Simulation summary

crystal	symmetry	case	functional	remark	result	experimental value
PdAl$_3$Bi$_3$	I4mm	at the lattice parameters of PdIn$_3$Bi$_3$	HSE06	-	calculated E$_g$ 0.0 eV	-
HfMoZr$_2$Si$_4$	Pmmm	-	r2SCAN	-	ρ$_{calc}$ 6.983 g cm⁻³; average nearest-neighbour interatomic distance 2.657 angstrom; lattice parameter along the a axis 3.748 angstrom; unit-cell edge length b 4.741 angstrom; c lattice constant 7.619 angstrom; average distance from the Zr site to its 14 nearest neighbors 3.031 angstrom	-
TaNbRu$_3$	Cmmm	-	PBEsol	-	volume 15 A^3/atom	-
V$_5$Ga$_4$	I4/mmm	(001) in-plane biaxial strain of +2.25%, no out-of-plane cell relaxation	PBEsol	-	electronic density of states near the Fermi level (within about 0.2 eV) 0.561 states/eV per atom; strain energy E$_s$ 13.06 meV atom⁻¹; mean in-plane stress (negative in compression) 6.493 GPa	-
CrAu$_3$	I4/mmm	-	mBEEF	-	total magnetic moment per atom 0.0 μ_B/atom	-
Y$_6$AsP$_4$Bi	C2/m	-	MS2	-	electronic density of states near the Fermi level (within about 0.4 eV) 0.126 states/eV per atom	-
HgCdS2	R3m	on the lattice of HgZnS2	r2SCAN	-	hole effective mass m$_h$* harmonically averaged over directions 0.219 m_e	-
V7Zn	I4/mmm	-	HSE06	-	calculated E$_g$ 0.0 eV	-
Fe$_4$CoNi$_3$B$_4$	Amm2	-	SOGGA	doubtful: it includes the strain energy of another functional's geometry	E$_{form}$ -0.4 eV per atom	-
UPt$_2$Sn	P6$_3$/mmc	biaxially strained by +2.4% in the (0001) plane	BEEF-vdW	doubtful	strain energy E$_s$ 8.171 meV atom⁻¹; mean in-plane stress (negative in compression) 2.538 GPa	-
Zr4Ni5Pt3Sn4	P-43m	-	PBEsol	-	E$_{form}$ -0.6 eV per atom	-
Hf$_3$ZrPd$_4$Ge$_4$	Pm	biaxially strained by +0.5% in the (001) plane	r2SCAN	-	longest Hf bond length in the first coordination shell 3.497 angstrom; strain perpendicular to the (001) plane -0.376 %	-
PbCrF6	R-3m	-	HSEsol	-	total magnetic moment per atom 0.2 μ_B/atom	-
Fe$_4$CoPd$_3$	P4/mmm	-	PBEsol	-	total magnetic moment per atom 1.8 μ_B/atom	-
Ti$_7$Ru	I4/mmm	-	HISS	-	calculated E$_g$ 0.0 eV	-
TaRu	P4/mmm	uniaxial strain ε = +1.5% along [001]	LDA	-	volume 15 A^3/atom	unstrained TaRu (P4/mmm): volume 15.79 Å³/atom (diffraction)
TaRh$_2$	Immm	-	PBEsol	-	E$_{form}$ -0.4 eV per atom	-
Pt$_8$Li	I4/mmm	at the lattice parameters of Pt$_8$Cu	HSE06	-	calculated E$_g$ 0.0 eV	-
FePd3Cu	Cmcm	-	r2SCAN+rVV10	-	volume 14 A^3/atom	-
ZrTiGe$_2$O$_8$	I$\bar{4}$	biaxially strained by +1.2% in the (001) plane	TM	doubtful	electron effective mass m* 7.41 m_e	-
Sr$_2$Ca$_3$Pt$_2$	C2/m	-	LDA	-	volume 28 A^3/atom	-
AuInGeSe$_2$S$_2$	C2	+1.6% strain along the [100] axis, no transverse cell relaxation	LDA	-	electron effective mass m* 0.11 m_e	-
Mg4ZnSeTe4	Cm	+1.5% biaxial strain in the (001) plane	PBEsol+D4	-	calculated direct band gap 1.837 eV	-
Ba$_3$As$_2$P	P$\bar{6}$2m	-	PBEsol	-	volume 34 A^3/atom	-